Calculations on CaPdH2 (space group P4/mmm) with PBEsol, at 300 K with vibrations yield a PBEsol volume at room temperature including vibrational effects of 12.07 Å^3/atom.
Calculations on pyrite-type zinc disulfide with r²SCAN yield a V/N of 17.5 Å^3/atom.
With r²SCAN, we obtain for Ba2Cd (space group I4/mmm) a logarithmic average phonon frequency ω_log in r2SCAN of 6.6 meV, a defect-free London length λL with the r2SCAN functional of 68 nm, a ξ_clean (r²SCAN) of 4094 nm and an electron–phonon coupling constant times mean square phonon energy of 21 meV².
Calculations on Sr3Sc2O5I2 (space group I213) with r²SCAN yield an electronic contribution to the dielectric constant from r2SCAN of 3.64.
Calculations on DyMgPb (space group I4/mmm) with PET-OMat, quasi-harmonic to first order (on a structure that the potential relaxed and DFT didn't) yield an orientationally averaged coefficient of linear thermal expansion α at room temperature from a machine-learned interatomic potential of 13.9 ppm/K, a MLIP-predicted mode-averaged Gruneisen parameter at room temperature of 1.49, a MLIP-predicted coefficient of thermal expansion αa at room temperature of 10.6 ppm/K, a linear thermal expansivity parallel to b at room temperature (machine-learned force field) of 10.6 ppm/K and a thermal expansion coefficient along the c axis at room temperature from a machine-learned potential of 20.4 ppm/K.
With r2SCAN, of the electrons alone, at long wavelengths, we obtain for Tc5ZnGa3Si6 (space group Cm) an index of refraction of 4.490 and a n_max − n_min of 0.453.
With r2SCAN+rVV10, we obtain for Cs2HgSe2 (space group Pbam) a calculated density of 5.19 g/cm³, a formation energy with respect to competing phases of -37 meV/atom and a cohesive energy (E_coh) of 2.59 eV/atom.
Calculations on VO2(OH) (metavanadic acid) (space group C2) with HSE06 yield a computed electronic band gap of 3.08 eV.
Calculations on Ba2RhH4 (space group I4/mmm) with LDA yield a calculated density of 5.46 g/cm³ and a DOS at EF of 0.30 per eV per atom.
With r2SCAN+rVV10, we obtain for TlLuW2O8 (space group P-3m1) a lowest zone-center optical phonon frequency of 26 cm⁻¹ and a max. Gamma-point phonon frequency (incl. LO/TO splitting) of 1009 cm⁻¹.
Calculations on LuSbO4 (space group I41/a) with DD-r2SCANH with spin-orbit coupling yield an offset of the lowest direct gap above the band gap computed with DD-r²SCANH of 0.00 eV.
With HSE06, we obtain for KAg2Cl3 (space group Immm) a computed smallest direct gap of 3.77 eV.
With r²SCAN, we obtain for BaSnS3 (space group Pnma) an optical dielectric constant of 6.72, a lowest zone-center optical phonon frequency of 47 cm⁻¹ and a max. Gamma-point phonon frequency (incl. LO/TO splitting) of 337 cm⁻¹.
Calculations on ThSe (thorium monoselenide) (space group P4/nmm) (at: M) with r2SCAN+rVV10, harmonic yield a min ω_opt(Γ) (r2SCAN, < 0 if imaginary) of 50 cm⁻¹, a largest vibrational wavenumber at the Brillouin-zone centre (r2SCAN, LO shift omitted) of 189 cm⁻¹, a lowest cell-doubling phonon frequency (r2SCAN, negative if imaginary) of 35 cm⁻¹, a frequency of the most unstable phonon mode from r2SCAN (negative, or 0 if all modes are stable) of 0 cm⁻¹, an upper limit of the r2SCAN phonon spectrum of 192 cm⁻¹ and an average phonon frequency (r2SCAN) of 128 cm⁻¹.
Calculations on AlO(OH) (aluminum oxyhydroxide) (space group Cmc21) with a switching path (energies and Berry phases in r2SCAN+D4) yield an intrinsic ferroelectric switching field Esw of 45.4 MV/cm.
With r2SCAN, of the electrons alone, at long wavelengths, we obtain for InF3 (indium fluoride) (space group R-3c) an index of refraction of 1.491 and a n_max − n_min of 0.016. Experiment gives it a refractive index of 1.453 (at 589 nm).
Calculations on ZrPdSi (space group Pnma) with r²SCAN yield a net magnetization of 0.00 μB per atom.
With r²SCAN, we obtain for Li2PbSe2 (space group P-3m1) a net magnetization of 0.00 μB per atom.
Calculations on WMo2Te6 (space group Cm) with a calculation of effective masses (r2SCAN on HSE06+D3's structure, without spin-orbit coupling) yield an effective hole mass mh* along the direction of smallest mass of 1.17 m_0, a hole effective mass in the heaviest direction of 4.24 m_0, a VB1–VB2 splitting at the VBM of 0.25 eV, a closest approach in energy of the next band to the lowest conduction band in the vicinity of the CBM of 0.28 eV and a minimum splitting between the top two valence bands near the VBM of 0.16 eV.
Calculations on CsLuCdTe3 (space group Cmcm) (temperature: 300, bands: hse06, carriers: electrons, doping: 19) with AMSET (r2SCAN's bands fitted to HSE06's, with spin-orbit coupling) yield a μe (AMSET, 300 K, second-best axis) of 11 cm² V⁻¹ s⁻¹, a POP share of the total electron scattering rate at room temperature (pure crystal) of 99 %, an intrinsic electron–polar-phonon scattering rate at room temperature of 164.2 per ps, a σ (AMSET, ne = 10¹⁹ cm⁻³, T = 300 K) of 80 S/cm and a Seebeck coefficient calculated with AMSET at room temperature and an electron concentration of 10¹⁹ cm⁻³ of -268 uV/K.
With r2SCAN+rVV10 with independent particles and r2SCAN+rVV10's gap, we obtain for Cd2SI2 (space group R-3m) a high-frequency dielectric constant ε∞ in the independent-particle approximation of 6.43 and a spread of the absorption onset energy E_onset between polarisations of 0.00 eV.
Calculations on PbSbO2Br (space group Cmcm) with HSE06 yield a computed electronic band gap of 2.77 eV. As measured, PbSbO2Br (alloy, I4/mmm) has a band gap of 2.67 eV (UV/Vis diffuse reflectance).
Calculations on ZnAl3ZrN5 (space group R3m) (start: r²SCAN) with G0W0 from r2SCAN yield a smallest direct quasiparticle gap from G0W0 on top of r2SCAN of 3.42 eV and a r2SCAN-based G0W0 direct–fundamental gap difference of 0.79 eV.
Calculations on BaPt2P4 (space group I4/mmm) (element: Pt) with r²SCAN yield an avg. screening shift (Pt 4f7/2) of 0.67 eV.
Calculations on LiMgF3 (space group Pna21) with HSE06, on the structure from r2SCAN yield a high-frequency dielectric constant (HSE06) of 1.94.
With PBEsol, we obtain for HfH (space group R-3m) a 300 K nanowire resistivity for a square cross section 8 nm on a side of 46.0 μΩ-cm.
Calculations on K2Pb2Te3 (space group R3) with r²SCAN yield a net magnetization of 0.00 μB per atom.
With PBEsol with the coupling to phonons, we obtain for BaIrAs (space group P213) an electronic specific heat coefficient γ of 2.48 mJ/(mol K²).
With r2SCAN+rVV10, we obtain for Li11Cd7Sn2As8 (space group P-4m2) a bandwidth of hyperbolic dispersion of 0.00 eV, a chroma of 5, a perceptual lightness L* of 61, a CIE a* of 0.00, a CIE 1976 colour parameter b* of -5 and a minimum plasma frequency over polarization directions of 0.59 eV.
Calculations on La4PSe3 (space group Pm-3m) with r²SCAN yield a ρ(300 K) for 8 nm × 8 nm wire from r2SCAN of 35.5 μΩ-cm.
With PBEsol, we obtain for MgPt (space group P4/mmm) a line resistivity at 8 nm linewidth and 300 K (square cross-section, spin-orbit effects included) of 12.1 μΩ-cm.
With r²SCAN, we obtain for WNiPt (space group Imm2) a ΔHf of -0.21 eV/atom.